We ran PBEsol on cubic KLaTi2O6 (Fm-3m) and found that its frequency of the lowest Γ-point optical mode (negative values denote imaginary frequencies) is -162.3 1/cm, its mean clamped-ion dielectric constant is 6.770, its zero-frequency electronic refractive index (directional average) is 2.602 and its signed birefringence (nε − nω) is 0.000.
When rhombohedral Na2Cd2PSb (R3m) is calculated with PBEsol, the Hill shear modulus is 20.16 GPa, the Hill-averaged Young's modulus is 52.10 GPa, the C11 is 64.89 GPa, the C12 is 32.20 GPa, the C13 is 26.63 GPa and the C33 is 75.17 GPa.
When orthorhombic La4Y4SnGe3N2 (Amm2) is calculated with MACE-MPA-0 (machine-learned potential), the E_f is -1.1 eV/atom.
When cubic ScNi2Sb (Fm-3m) is calculated with vdW-DF-C09, the DOS near EF (about ±0.2 eV) is 0.475 states/eV per atom and the mean Fermi velocity ⟨vF⟩ is 3.646 10⁵ m/s.
We ran r2SCAN0 on Hf2CN4 (P-3m1) and found that its theoretical minimum vertical band gap is 4.828 eV.
We ran PBEsol+SOC on hexagonal TiNi7 (P-6m2) (on the lattice of VNi7) and found that its magnetic moment is 0.1 μB per atom.
We ran PET-OMat-S (machine-learned potential) on B2 AgSc (+1% biaxial strain in the (001) plane) and found that its average volume per atom is 20 Å3/atom. Experiment gives unstrained AgSc (Pm-3m) a volume of 19.86 Å³/atom (diffraction).
When orthorhombic BaPdS2 (Cmcm) (-2% biaxial strain in the (001) plane) is calculated with optB88-vdW, the average volume per atom is 25 Å3/atom.
When tetragonal BaNa2HfSe4 (I-42m) is calculated with PBEsol, the static dielectric constant is 13.
When tetragonal Ca3Fe2O5Br2 (I4/mmm) (-3% biaxial strain in the (001) plane) is calculated with HSE06+D3(BJ), the maximum site-projected spin moment is 4.215 μB.
When orthorhombic Ru6Ag6CuNi3 (Fmm2) is calculated with HSE06, the DOS near EF (about ±0.4 eV) is 0.594 states/eV per atom.
When tetragonal CrPd9Ag2 (P4/mmm) (spins ferromagnetic) is calculated with PBEsol, the average volume per atom is 15 Å3/atom.
When Zr6N6TeS2 (P-31m) is calculated with r2SCAN, the incompressibility is 157 GPa.
When tetragonal LiAgScAlS4 (I-4) (on the lattice of LiAgAlGaS4) is calculated with r2SCAN, the incompressibility is 65 GPa.
We ran PBEsol on triclinic SrCaWO5 (P1) and found that its average volume per atom is 16 Å3/atom.
We ran GFN1-xTB (tight binding) on monoclinic Pb4CdTe5 (C2/m) (at 4.5 GPa) and found that its average volume per atom is 28 Å3/atom.
When tetragonal ZrTiO4 (I41md) (at 9 GPa) is calculated with LDA+U, the CBM effective mass is 0.99 m_e.
When orthorhombic Ge3SeTe2 (Pmmn) (+1% biaxial strain in the (100) plane) is calculated with LDA, the theoretical minimum vertical band gap is 0.555 eV.
We ran HSE06 on cubic RbCaRhF6 (F-43m) and found that its E_f is -2.7 eV/atom.
We ran LDA on half-Heusler NbIrGe (F-43m) (remark: without LO-TO splitting) and found that its top zone-centre optical mode is 224 1/cm.
We ran MACE-MPA-0 (machine-learned potential) on tetragonal Mo5RuGe2 (P-4m2) and found that its frequency of the lowest Γ-point optical mode (negative values denote imaginary frequencies) is 87.60 1/cm.
We ran PBEsol on tetragonal NiSiP2 (P-4m2) (C222 order) and found that its average volume per atom is 16 Å3/atom.
We ran SevenNet-0 (machine-learned potential) on orthorhombic Sr4Al5Ga (Amm2) and found that its incompressibility is 32 GPa.
We ran r2SCAN on tetragonal Cu2MnHfS4 (I-42m) (+1% biaxial strain in the (010) plane) and found that its CBM effective mass is 1.13 m_e.